Crystal & Symmetry & System & experiment & Functional & Remark & Calculated band-gap energy [eV] \\
\hline
MgZnSSe & P3m1 & - & - & PBEsol+SOC & - & 1.72 \\
rutile HfO2 & - & - & HfO2 (phase not stated): band gap 5.8 eV (approximate value) & HSE06@PBE & - & 5.84 \\
LaCuOSe & No. 129 & in the LaCuOTe lattice & unstrained LaCuOSe (P4/nmm): band gap 2.8 eV (direct) & PBE0 & - & 2.54 \\
Sc3Al2N5 & No. 139 & - & - & GGA-PBEsol & - & 0.17 \\
H2Mg2SiO5 & Imm2 & +2% biaxial strain in the (001) plane, other dimensions held & - & rev-vdW-DF2 & - & 4.14 \\
GeSe & No. 186 & at 2 GPa & GeSe (orthorhombic, Pnma) at ambient pressure: band gap 1.16 eV & GLLB-SC & - & 1.09 \\
RbYOSe & No. 25 & in the RbYOS lattice & - & GGA-PBE & - & 0.99 \\
Cu5AuSn2 & Amm2 & - & - & GGA-PBEsol & - & 0.00 \\
YInGaN3 & I4mm & - & - & PBE0 & doubtful: the step to a band edge, which was taken from another method's bands, may not hold here & 1.56 \\
Cd4S3Se & No. 160 & (0001) biaxial strain, ε = -1% & - & GGA-PBE & - & 0.62 \\
TiRu2Al & P4/mmm & - & - & GGA-PBE & - & 0.00 \\
cubic CaTiO3 & No. 221 & at 12 GPa & CaTiO3 (Pnma) at ambient pressure: band gap 3.4 eV & GGA-PBEsol & - & 1.94 \\
WMoSe4 & No. 187 & (0001) biaxial strain, ε = +3% & Mo0.5W0.5Se2 (monolayer, P63/mmc): optical gap 1.65 eV (monolayer, 12 K, photoluminescence) & vdW-DF-cx & - & 0.60 \\
cubic PbTiO3 & - & optimization started from an orthorhombic Pmmm cell & - & HSE06 hybrid DFT & - & 2.72 \\
K2Sn2Si2O7 & No. 164 & - & - & HSE06@PBE & - & 3.38 \\
PbSn4Se5 & No. 139 & uniaxial strain ε = +2.25% along [100] & - & HSE06 hybrid DFT & - & 0.00 \\
LiNbO3 & Pm-3m & - & LiNbO3 (ferroelectric, congruent, R3c): optical gap 3.94 eV (UV-VIS absorption) & mBJ & - & 2.53 \\
Co3Ni5B4 & No. 38 & at 2 GPa & - & GGA-PBE & - & 0.00 \\
Ca5ZnO6 & No. 187 & - & - & PBE+rVV10L & - & 2.27 \\
Y2ScInN4 & No. 139 & (110) biaxial strain, ε = -2% & - & PBE0 & - & 2.26 \\
MgNiTe4 & No. 14 & - & - & rSCAN & - & 0.00 \\
alpha-CsPbCl3 & - & - & - & HSE06 hybrid DFT & - & 2.91 \\
Li2BiNbS6 & R3 & - & - & DFT-LDA & - & 0.00 \\
Cs2MoNaF6 & Fm-3m & -1.2% biaxial strain in the (111) plane & - & HSE06@PBE & - & 4.32 \\
InGaAl2O6 & No. 146 & - & - & HSE06@PBE & - & 4.93 \\
MgHfO3 & No. 99 & - & - & PBEsol0 & - & 4.22 \\
Y3Ni13B2 & No. 191 & under biaxial strain of +1.5% in the (0001) plane, other dimensions fixed & - & GGA-PBEsol & - & 0.00 \\
ScInS2Te & No. 44 & - & - & HSE06 hybrid DFT & - & 2.43 \\
Cr2S3 & No. 148 & uniaxial strain ε = +2.4% along [0001] & unstrained Cr2S3 (R-3): band gap 0.98 eV (powder, UV-Vis absorption) & HSE06 hybrid DFT & - & 1.26 \\
ZrSiGeC & No. 160 & - & - & LAK & - & 0.00 \\
SiGe & No. 194 & uniaxial strain ε = -1.2% along [11-20] & Si0.5Ge0.5 (alloy, amorphous): optical gap 1.43 eV (film, hydrogenated a-Si,Ge:H, about 50 at.% Ge, magnetron sputtered, Tauc plot) & PBE0@PBE & - & 1.48 \\
monoclinic InSe & C2/m & +2.25% biaxial strain in the (010) plane & unstrained InSe (phase not stated): band gap 1.3 eV (300 K) & HSE06@PBE & - & 0.92 \\